With PET-MAD-S 1.6 (machine-learned potential), we obtain for VSiC2 (space group P3m1, No. 156) a volume of 10.9 Å³/atom.

Calculations on NiCoSi4 (space group P4/mmm, No. 123) (+1.5% (001) biaxial strain) with CHGNet 0.3.0 (machine-learned potential) yield a volume of 13.1 Å³/atom.

Calculations on HfZrO4 (space group P21/c, No. 14) with GGA-PBEsol yield a volume of 12.6 Å³/atom.

Calculations on SnHf2SiO8 (space group I-4m2, No. 119) with MACE-MPA-0 (machine-learned potential) yield a volume of 12.3 Å³/atom.

Calculations on AlYO3 (space group P3m1) with GGA-PBEsol yield a volume of 11.8 Å³/atom. As measured, AlYO3 (P63/mmc) has a volume of 12.34 Å³/atom (diffraction).

With r2SCAN meta-GGA, we obtain for SnAu5 (space group R32, No. 155) (+0.75% (0001) biaxial strain) (remark: doubtful: the k-mesh, or the interpolation on it, may be too coarse) a volume of 18.5 Å³/atom. As measured, unstrained SnAu5 (R32) has a volume of 17.88 Å³/atom (diffraction).

With PET-MAD-S 1.6+D3(BJ) (machine-learned potential), we obtain for Ga3As2P (space group P3m1, No. 156) a volume of 21.6 Å³/atom.

Calculations on W3CP2 (space group R32, No. 155) with BLYP yield a volume of 13.9 Å³/atom.

With GGA-PBEsol, we obtain for InCu (space group R-3m, No. 166) a volume of 17.4 Å³/atom.

With GGA-PBEsol, we obtain for AlMn2LuAs (space group I4mm, No. 107) a volume of 15.8 Å³/atom.

Calculations on AlB2P2As (space group P3m1, No. 156) with r2SCAN meta-GGA yield a volume of 15.2 Å³/atom.

Calculations on Pt3Cu2Hg3 (space group P4mm) (+0.5% biaxial strain in the (001) plane) with PET-MAD-S 1.6 (machine-learned potential) yield a volume of 16.8 Å³/atom.

Calculations on SnAlLa6 (space group P4/mmm, No. 123) with GGA-PBE yield a volume of 31.6 Å³/atom.

Calculations on HfSnO4 (space group Pmn21, No. 31) with GGA-PBEsol yield a volume of 12.3 Å³/atom.

Calculations on Mg6S4SeTe (space group P3m1) with GGA-PBEsol yield a volume of 24.7 Å³/atom.

Calculations on barium iron niobate (space group P4/mmm, No. 123) (uniaxial strain ε = +3% along [100]) with CHGNet 0.3.0 (machine-learned potential) (remark: not the ground state) yield a volume of 14.2 Å³/atom.

With SevenNet-l3i5 (machine-learned potential), we obtain for AuCa3N (space group Pm-3m, No. 221) a volume of 22.7 Å³/atom. Measurements on it find a volume of 22.42 Å³/atom (diffraction).

With GFN1-xTB (tight binding), we obtain for B4NP2As (space group Amm2, No. 38) (at 4 gigapascals) a volume of 10.5 Å³/atom.

With PBE+D3(BJ), we obtain for BaCdMgTeO6 (space group F-43m) a volume of 13.1 Å³/atom.

Calculations on L10 FeNi (space group P4/mmm, No. 123) with r2SCAN meta-GGA yield a volume of 11.1 Å³/atom. Measurements on it find a volume of 11.49 Å³/atom (diffraction).

With GGA-PBEsol, we obtain for InGa3As3Bi (space group Amm2) (at 2 GPa) a volume of 25.3 Å³/atom.

With PET-OMat-S (machine-learned potential), we obtain for CoFeVGe (space group F-43m, No. 216) (uniaxial strain ε = -0.75% along [111]) a volume of 11.8 Å³/atom.

With PBE+D3(BJ), we obtain for ReW3Se8 (space group P-6m2, No. 187) (at 6 gigapascals) a volume of 18.1 Å³/atom.

Calculations on Ni4TiAs2 (space group P42/mnm, No. 136) (uniaxial strain ε = +3% along [110]) with MACE-MPA-0 (machine-learned potential) yield a volume of 13.3 Å³/atom.